Calculated properties

When Ca2Cl3Br (P3m1) is calculated with PBE+D3(BJ), the cell volume per atom is 28.6 A^3/atom. When trigonal NbV$_3$S$_4$Se$_4$ (No. 156) is calculated with PBE+D3(BJ), the cell volume per atom is 18.4 A^3/atom. We ran PET-OMat-S (machine-learned potential) on orthorhombic Hf$_4$Sn$_2$SiGeO$_{16}$ (No. 47) (+1% [010] uniaxial strain) and found that its cell volume per atom is 11.8 A^3/atom. We ran r2SCAN meta-GGA on orthorhombic InSc$_3$N$_4$ (No. 25) and found that its cell volume per atom is 13.7 A^3/atom. When orthorhombic RuZrS$_4$ (No. 65) (at p = 2.5 GPa) is calculated with DFT (PBEsol), the cell volume per atom is 19.3 A^3/atom. We ran DFT (PBEsol) on orthorhombic CSi$_9$ (No. 44) and found that its cell volume per atom is 17.7 A^3/atom. We ran DFT (PBEsol) on trigonal GeSi$_2$ (No. 164) (biaxially strained by +1% in the (0001) plane) and found that its cell volume per atom is 21.2 A^3/atom. We ran r²SCAN+D3(BJ) on cubic CsBr (cesium bromide) (No. 216) and found that its cell volume per atom is 66.7 A^3/atom. We ran DFT (PBE) on rhombohedral InGa$_2$AlO$_6$ (No. 146) (-4.5% [1$\bar{1}$00] uniaxial strain) and found that its cell volume per atom is 10.3 A^3/atom. When tetragonal KBa$_4$Sb$_3$O (No. 140) (biaxially strained by -2.25% in the (010) plane) is calculated with SevenNet-l3i5 (machine-learned potential), the cell volume per atom is 36.5 A^3/atom. We ran RPBE on rhombohedral HgCdSTe (No. 160) (at p = 0.5 GPa) and found that its cell volume per atom is 32.2 A^3/atom. When fcc platinum is calculated with GFN1-xTB (tight binding), the cell volume per atom is 17.3 A^3/atom. Experimentally, Pt (Fm-3m) has a volume of 15.09 Å³/atom (diffraction). When monoclinic HfZr$_2$SnS$_8$ (No. 12) (biaxially strained by -1.5% in the (001) plane) is calculated with PET-OMAD-S+D3(BJ) (machine-learned potential), the cell volume per atom is 20.9 A^3/atom. We ran PBE+U on tetragonal Eu$_4$Co$_3$Ga$_{16}$ (No. 123) and found that its cell volume per atom is 18.7 A^3/atom. When monoclinic MnVSi$_2$ (No. 4) is calculated with DFT (PBEsol), the cell volume per atom is 12.0 A^3/atom. We ran PET-OMat-S+D3(BJ) (machine-learned potential) on rhombohedral Cd$_2$PI (No. 160) (biaxially strained by -0.5% in the (0001) plane) and found that its cell volume per atom is 31.0 A^3/atom. We ran DFT (PBEsol) on orthorhombic In$_3$AlSb$_4$ (No. 25) and found that its cell volume per atom is 32.8 A^3/atom. We ran rev-vdW-DF2 on hexagonal MoVS$_4$ (No. 187) and found that its cell volume per atom is 17.4 A^3/atom. When Pb2CGe (P3m1) is calculated with r2SCAN meta-GGA, the cell volume per atom is 25.0 A^3/atom. We ran r2SCAN meta-GGA on rock-salt GaN (Fm-3m) and found that its cell volume per atom is 9.4 A^3/atom. Experiment gives GaN (P63mc) a volume of 11.52 Å³/atom (diffraction). When Ti3Pb (P63/mmc) is calculated with SevenNet-0 (machine-learned potential), the cell volume per atom is 18.8 A^3/atom. We ran DFT (PBEsol) on trigonal HgZnSeTe (No. 156) and found that its cell volume per atom is 28.3 A^3/atom. We ran SCAN on orthorhombic LuSbO$_4$ (No. 18) and found that its cell volume per atom is 12.4 A^3/atom. We ran DFT (PBEsol) on rock-salt mercury telluride (NaCl-type starting structure) and found that its cell volume per atom is 27.1 A^3/atom. Experimentally, HgTe (F-43m) has a volume of 33.85 Å³/atom (diffraction).